Calculated properties

## Ge$_{4}$SSe$_{3}$ [Pm, #6], at 6 GPa
DFT-HSE06 results
calculated energy gap: 0.65 eV
expt.: GeS0.25Se0.75 (alloy, Pnma): band gap = 1.27 eV (nanostructure, diffuse reflectance)

## CuGaSSe [Cc, #9]
DFT-PBE results
calculated energy gap: 0.52 eV
expt.: CuGaSSe (I-42d): band gap = 2.08 eV (experimental value quoted from Samanta)

## Ga$_{5}$P$_{2}$As$_{2}$Sb [Cm, #8], under biaxial strain of -4.5% in the (001) plane
HSE06@PBE results
calculated energy gap: 0.84 eV

## YGaO$_{3}$ [R32, #155], at the lattice parameters of YAlO$_{3}$
B3LYP results
calculated energy gap: 5.44 eV

## Al$_{2}$TeSe, two-dimensional crystal
r²SCAN+D3(BJ) results
calculated energy gap: 2.16 eV

## SnSi$_{5}$N$_{8}$ [Pm, #6], at the lattice parameters of GeSi$_{5}$N$_{8}$
HSE06@PBE results
calculated energy gap: 4.73 eV

## ScInN$_{2}$ [P4/mmm, #123], at 6 GPa
DFT-PBE results
calculated energy gap: 0.60 eV

## LaYO3 [P3m1], -2.25% uniaxial strain along [1-100]
GW (G₀W₀@PBE) results
remark: doubtful: the k-points may have missed a band edge, or a crossing of bands
calculated energy gap: 5.69 eV